DFT results

Q: What does r2SCAN+rVV10 give for Cs2PdTe2 (space group Pbam)?
A: The mean atomic volume is 43.1 Å³/atom.

Q: What does HSE06 give for Ag2MgGeTe4 (space group I-42m)?
A: The mean atomic volume is 32.1 Å³/atom.

Q: What does HSEsol give for AgMgGaSe3 (space group Cm)?
A: The mean atomic volume is 24.8 Å³/atom.

Q: What does r²SCAN give for ScMo3C3 (space group Pm-3m)?
A: The mean atomic volume is 11.7 Å³/atom.

Task: estimate the r2SCAN+rVV10 result for RbErBeCl6 (space group P3).
Answer: mean atomic volume 29.4 Å³/atom

Q: What does r2SCAN+rVV10 give for LiAlSiS4 (space group I-4)?
A: The mean atomic volume is 20.3 Å³/atom.

Q: What does PBEsol give for Hf4Be4AlGe3 (space group P-6m2)?
A: The mean atomic volume is 14.6 Å³/atom.

Task: estimate the r²SCAN result for Be5CO5 (space group Imm2).
Answer: mean atomic volume 6.8 Å³/atom

Task: estimate the r²SCAN result for Ni2InGa (space group Pmm2).
Answer: mean atomic volume 15.4 Å³/atom

Q: What does HSEsol give for In2AlAsP3H3 (space group Cmc21)?
A: The mean atomic volume is 19.8 Å³/atom.

Task: estimate the r²SCAN result for PoO2 (space group Pa-3).
Answer: mean atomic volume 14.2 Å³/atom
When PoO2 (Fm-3m) is measured, the volume is 14.93 Å³/atom (diffraction).

Q: What does r²SCAN give for chalcopyrite CuGaS2 (space group I-42d)?
A: The mean atomic volume is 18.6 Å³/atom.
As measured, CuGaS2 (I-42d) has a volume of 18.75 Å³/atom (diffraction).

Task: estimate the r²SCAN result for Ir2SnSb (space group Pmc21).
Answer: mean atomic volume 19.0 Å³/atom

Task: estimate the HSE06 result for Ge2W2Mo3N4Te6S2 (space group P3).
Answer: mean atomic volume 21.6 Å³/atom

Task: estimate the r²SCAN result for LiSc2Ni2CuSn2 (space group R3m).
Answer: mean atomic volume 15.6 Å³/atom

Q: What does r2SCAN+U give for Ag3Cu8AuO6 (space group P-1)?
A: The mean atomic volume is 14.5 Å³/atom.

Q: What does r2SCAN+rVV10 give for Ba2AlSbTe5 (space group Pnma)?
A: The mean atomic volume is 36.2 Å³/atom.

Task: estimate the r2SCAN+rVV10 result for CuSbS2 (space group C2/c).
Answer: mean atomic volume 20.8 Å³/atom
Experimentally, CuSbS2 (Pnma) has a volume of 20.69 Å³/atom (diffraction).

Task: estimate the optB86b-vdW result for Ge3SiS8 (space group Cc).
Answer: mean atomic volume 24.2 Å³/atom

Q: What does PBEsol give for Mg3Ir2 (space group I4/mmm)?
A: The mean atomic volume is 15.6 Å³/atom.

Task: estimate the r²SCAN result for NaAl3 (space group R-3m).
Answer: mean atomic volume 20.2 Å³/atom

Q: What does HSE06 give for Zn2In3GaO8 (space group R-3m)?
A: The mean atomic volume is 12.1 Å³/atom.

Q: What does r2SCAN+rVV10 give for DySb2AsSe6 (space group P21/m)?
A: The mean atomic volume is 26.3 Å³/atom.

Task: estimate the r²SCAN result for YbMg5Pd (space group Cmcm).
Answer: mean atomic volume 22.3 Å³/atom

Task: estimate the r²SCAN result for Li3In7 (space group P63mc).
Answer: mean atomic volume 23.1 Å³/atom

Task: estimate the r²SCAN result for KLi7(O2)4 (space group P-3m1).
Answer: mean atomic volume 9.0 Å³/atom

Task: estimate the r2SCAN+rVV10 result for CuZn2 (space group P-3m1).
Answer: mean atomic volume 12.7 Å³/atom

Q: What does r2SCANh give for Lu2Ge2O7 (space group Fdd2)?
A: The mean atomic volume is 13.3 Å³/atom.
In the lab, Lu2Ge2O7 (P41212) shows a volume of 12.57 Å³/atom (diffraction).

Q: What does r2SCAN+U give for Sc2MoO6 (space group P2/c)?
A: The mean atomic volume is 10.8 Å³/atom.

Q: What does HSEsol give for NaLiSn2Te3 (space group R3m)?
A: The mean atomic volume is 30.5 Å³/atom.

Q: What does r2SCAN+rVV10 give for arsenolite (As4O6) (space group Fd-3m)?
A: The mean atomic volume is 16.3 Å³/atom.
As measured, it has a volume of 16.97 Å³/atom (295 K, diffraction).

Q: What does r2SCAN+U give for Mn5SiO12 (space group Cmmm)?
A: The mean atomic volume is 9.0 Å³/atom.